Simulation summary

## tavorite LiFe(SO4)F (P-1), start: r²SCAN
DFT (r2SCAN) results
band gap of the r2SCAN run from which G0W0 starts: 1.18 eV

## As2TeS2 (Cm)
DFT-HSE06 results
calculated least direct gap: 1.93 eV

## YMnB4 (Pbam)
DFT-r2SCAN results
formation energy: -0.7 eV/atom

## ScSeBr (P3m1)
DFT-HSE06 results
calculated band gap: 3.1 eV

## LaPdO3 (R-3)
DFT-r2SCAN results
volume: 14 Å³/atom
experimental value: LaPdO3 (Pnma): volume 12.86 Å³/atom (diffraction)

## RbKSe (Pnma)
r2SCAN+rVV10 results
magnetic moment: 0.0 μB/atom

## rhombohedral perovskite cesium germanium chloride
HSEsol results
volume: 34 Å³/atom

## inverse Heusler Mn2RhGa
DFT-r2SCAN results
magnetic moment: 0.2 μB/atom

## NaThReH6 (F-43m)
DFT-HSE06 results
calculated least direct gap: 3.08 eV

## CeRuPb (P4/nmm)
DFT-r2SCAN results
density: 10.20 g/cm³
energy above competing phases: 25 meV/atom
cohesive energy: 4.86 eV/atom
states at Fermi level: 0.49 per eV per atom

## CaEu2H6 (P-6)
r2SCAN+rVV10 results
largest atomic moment: 6.59 μB
magnetisation: 1.44 T
lead of parallel spins over the best other order: 11 meV per magnetic atom

## L10 CrPt
DFT-PBE results
largest atomic moment: 2.56 μB
magnetisation: 0.00 T
size of the spin polarisation at Fermi level: 0.0 %
lead of parallel spins over the best other order: -398 meV per magnetic atom
experimental value: CrPt (CuAuI type, P4/mmm): ordered moment 2.24 μB (for Cr, 300 K, atomically ordered)

## LiSnSbSe3 (P3m1)
DFT-HSE06 results
calculated band gap: 0.4 eV

## SrNbO2N (Ima2)
r2SCAN+rVV10 results
density: 5.65 g/cm³
energy above competing phases: -38 meV/atom
cohesive energy: 6.46 eV/atom

## EuNi2Ge2 (I4/mmm)
DFT-r2SCAN results
bulk modulus: 95 GPa

## Co2As2O7 (cobalt pyroarsenate) (P-31m)
PBE+U results
volume: 14 Å³/atom
experimental value: Co2As2O7 (P-1): volume 11.81 Å³/atom (295 K, diffraction)

## RbAuHfTe3 (P21/m)
r2SCAN+rVV10 results
volume: 31 Å³/atom

## alpha-BeH2 (Ibam)
DFT-r2SCAN results
density: 0.78 g/cm³
energy above competing phases: -90 meV/atom
experimental value: BeH2 (amorphous): density 0.65 g/cm³ (298 K)

## NaDyS2 (R-3m)
r2SCAN+rVV10 results
formation energy: -2.2 eV/atom

## NaFeCr4Se8 (F-43m)
DFT-r2SCAN results
volume: 22 Å³/atom

## RbTiI3 (P63/mmc)
r2SCAN+rVV10 results
density: 4.52 g/cm³
energy above competing phases: -4 meV/atom
cohesive energy: 3.26 eV/atom

## KNa2Zn3Sb3 (R32)
HSEsol results
formation energy: -0.4 eV/atom

## LiFeO2 (lithium iron(III) oxide) (Pnnm)
DFT-HSE06 results
volume: 9 Å³/atom

## SiH2Se (Pnna)
r2SCAN+D4 results
formation energy: -0.2 eV/atom

## LiVN2 (P41212)
DFT-r2SCAN results
density: 3.11 g/cm³
energy above competing phases: -5 meV/atom
cohesive energy: 4.98 eV/atom

## Hf2NiBe3 (R-3m)
DFT-r2SCAN results
volume: 13 Å³/atom

## TiCrH4 (R-3m), no spin
DFT-r2SCAN results
density: 4.55 g/cm³
cohesive energy: 3.10 eV/atom
states at Fermi level: 0.54 per eV per atom

## Tl2BaSnTe4 (I-42m)
HSE06 with spin-orbit coupling results
band gap by HSE06 with spin-orbit coupling: 0.69 eV
inversion energy by HSE06 (negative if inverted): 1.18 eV

## CuFeO3 (R-3)
r2SCAN+U results
largest atomic moment: 3.82 μB
magnetisation: 0.72 T

## AlSe (aluminum monoselenide) (P63/mmc)
r2SCAN+rVV10 results
volume: 25 Å³/atom

## Sr4Ti2Sb2O11 (I4/m)
DFT-r2SCAN results
volume: 14 Å³/atom

## NiTcO3 (R32)
r2SCAN+rVV10 results
formation energy: -1.5 eV/atom